{"compound": "Ga2Se3", "space_group": "C2/m, No. 12", "method": "r2SCAN+D3(BJ)", "V/N [A^3/atom]": 25.1, "experiment": "Ga2Se3 (Cc): volume = 24.56 Å³/atom (diffraction)"}
{"compound": "NiS2", "space_group": "P21/c, No. 14", "system": "2D form, 4L", "method": "vdW-DF3-opt2", "calculated E_g^dir [eV]": 0.555}
{"compound": "L12 TaCo3", "space_group": "Pm-3m", "method": "DFT-PBEsol", "D(E) averaged from about 0.2 eV below to about 0.2 eV above E_F [states/eV per atom]": 0.956, "mean Fermi speed [10⁵ m/s]": 2.622}
{"compound": "Sc2YN3 (100)", "space_group": "P21/m, No. 11", "system": "t_film = 11.3 Å", "method": "HISS", "remark": "doubtful: it includes the strain energy of another functional's geometry", "E_surf [J/m2]": 3.31}
{"compound": "orthorhombic SiS2", "system": "ruthenium-for-silicon substitution, 1 in every 16 substituted", "method": "DFT-HSE06", "calculated widest band gap in the vicinity of the Fermi level [eV]": 1.876, "calculated electronic gap between occupied and empty levels [eV]": 1.876, "total spin moment m_s of the cell [μ_B]": 2, "largest local magnetic moment (spin contribution) [μ_B]": 1.254}
{"compound": "AlRu2W (110)", "space_group": "P4/mmm, No. 123", "system": "t_film = 8.4 Å", "method": "DFT-r2SCAN", "D(E) averaged from about 0.2 eV below to about 0.2 eV above E_F [states/eV per atom]": 0.767}
{"compound": "AlGaAsSb (010)", "space_group": "Cm, No. 8", "system": "t_film = 10.6 Å", "method": "r2SCAN+D3(BJ)", "calculated band-gap energy [eV]": 0.00}
{"compound": "SnW2TaS8", "space_group": "Cm, No. 8", "method": "mBEEF", "remark": "doubtful: it includes the strain energy of another functional's geometry", "formation energy per atom [eV/atom]": -0.58}
{"compound": "Mo3VS5Se3", "space_group": "P3m1", "method": "PBEsol+DMFT", "largest screened d-shell local moment in the paramagnetic phase [μ_B]": 0.517, "largest instantaneous d-shell magnetic moment [μ_B]": 1.845}
{"compound": "Al4P2AsSb", "space_group": "I-4, No. 82", "system": "neutral vacancy on the phosphorus sublattice (site 1 of 2), supercell size: 40 atoms", "method": "LAK", "total spin moment m_s of the cell [μ_B]": 1, "largest local magnetic moment (spin contribution) [μ_B]": 0.043}
{"compound": "CuNiRuTa", "space_group": "Pmmm, No. 47", "method": "HSEsol", "D(E) averaged from about 0.4 eV below to about 0.4 eV above E_F [states/eV per atom]": 0.238}
{"compound": "AlVTa2Nb2", "space_group": "C2/m, No. 12", "method": "DFT-r2SCAN", "formation energy per atom [eV/atom]": -0.04}
{"compound": "AlHg2CuSe4", "space_group": "I-4, No. 82", "method": "DFT-r2SCAN", "second-order elastic constant C44 [GPa]": 29.07, "ν_VRH": 0.343, "speed of sound (longitudinal, polycrystalline) [km s⁻¹]": 3.617, "polycrystalline shear wave velocity [km s⁻¹]": 1.770, "θ_D from the mean sound velocity [K]": 201.7}
{"compound": "Sn6AuNi", "space_group": "R-3, No. 148", "method": "DFT-r2SCAN", "V/N [A^3/atom]": 24.0}
{"compound": "Mo2CaGe2C", "space_group": "P4/mmm, No. 123", "system": "sulfur-for-carbon substitution, 1 in every 4 substituted", "method": "PET-OMat-S (machine-learned potential)", "substitution energy [eV]": -0.89}
{"compound": "Cu2ScSi (001)", "space_group": "Cmcm, No. 63", "system": "t_film = 6.3 Å", "method": "WC", "remark": "doubtful", "E_vac − E_F [eV]": 3.68}
{"compound": "VMoS3Se", "space_group": "Pmm2, No. 25", "system": "neutral molybdenum on the vanadium site (next to 2 S and 4 Se), supercell size: 24 atoms", "method": "HSE03", "D(E) averaged from about 0.4 eV below to about 0.4 eV above E_F [states/eV per atom]": 0.340}
{"compound": "Co2Ni7", "system": "(11-20) film, about 8 Å thick ({211} on the underlying cubic axes), with Fe for the outermost Ni", "method": "DFT-HSE06", "E_vac − E_F [eV]": 4.06}
{"compound": "rhombohedral V2O3 (11-20)", "system": "t_film = 7.2 Å", "method": "DFT-HSE06", "remark": "doubtful: the result may owe much to the strain of another method's geometry", "calculated band-gap energy [eV]": 1.00, "experiment": "bulk V2O3 (C2/c): band gap = 0.6 eV (at an unstated temperature)"}
{"compound": "Ni2ZrSi2 (100)", "space_group": "I4/mmm, No. 139", "system": "t_film = 11.2 Å", "method": "DFT-HSE06", "E_vac − E_F [eV]": 4.60}
{"compound": "CrCuO2", "space_group": "Cmcm, No. 63", "method": "WC", "calculated widest band gap in the vicinity of the Fermi level [eV]": 1.187, "calculated electronic gap between occupied and empty levels [eV]": 1.187, "experiment": "CrCuO2 (R-3m): band gap = 3.2 eV"}
{"compound": "Ti4AgC3", "space_group": "P63/mmc", "method": "SevenNet-l3i5 (machine-learned potential)", "bulk modulus B [GPa]": 161}
{"compound": "V2TaHfS8", "space_group": "P2/m, No. 10", "method": "rev-vdW-DF2", "D(E) averaged from about 0.4 eV below to about 0.4 eV above E_F [states/eV per atom]": 0.548, "spin polarization ratio near the Fermi energy [%]": 43.92, "largest local magnetic moment (spin contribution) [μ_B]": 1.041}
{"compound": "Nb6TaC3N4", "space_group": "Cm, No. 8", "method": "DFT-PBEsol", "D(E) averaged from about 0.4 eV below to about 0.4 eV above E_F [states/eV per atom]": 0.470}
{"compound": "Nb2VGa3F18", "space_group": "P-1", "method": "DFT-PBEsol", "remark": "doubtful", "m_h* (harmonic average over directions) [m_0]": 1.010}
{"compound": "TiZnO3", "space_group": "P-1, No. 2", "method": "DFT-r2SCAN", "calculated E_g^dir [eV]": 3.696, "experiment": "TiZnO3 (R-3): band gap = 3.06 eV"}
{"compound": "Y4Rh3Pt", "space_group": "P4/mmm", "system": "neutral Rh vacancy (site 3 of 3), 32-atom cell", "method": "DFT-r2SCAN", "D(E) averaged from about 0.4 eV below to about 0.4 eV above E_F [states/eV per atom]": 0.475}
{"compound": "NiCo2Fe (11-20)", "space_group": "R3m, No. 160", "system": "t_film = 6.2 Å", "method": "DFT-PBEsol", "D(E) averaged from about 0.2 eV below to about 0.2 eV above E_F [states/eV per atom]": 1.156, "spin polarization ratio near the Fermi energy [%]": -69.74, "largest local magnetic moment (spin contribution) [μ_B]": 2.940}
{"compound": "BiNbO4", "space_group": "Cmc21", "method": "DFT-r2SCAN", "calculated E_g^dir [eV]": 3.151, "experiment": "BiNbO4 (P-1): optical gap = 3.36 eV (at an unstated temperature, by diffuse reflectance, on a polycrystal)"}
{"compound": "AgRaSF", "space_group": "P4/nmm, No. 129", "system": "zinc-for-silver substitution, 1 in every 8 substituted", "method": "optB88-vdW", "remark": "doubtful: it includes the strain energy of another functional's geometry", "substitution energy [eV]": 0.43}
{"compound": "VMgI4", "space_group": "P2/m, No. 10", "system": "2D form, 2L", "method": "HISS", "remark": "doubtful", "m_h* (harmonic average over directions) [m_0]": 0.986}
{"compound": "HfGeTe (100)", "space_group": "P4/nmm, No. 129", "system": "t_film = 5.8 Å", "method": "DFT-PBEsol", "E_vac − E_F [eV]": 4.41}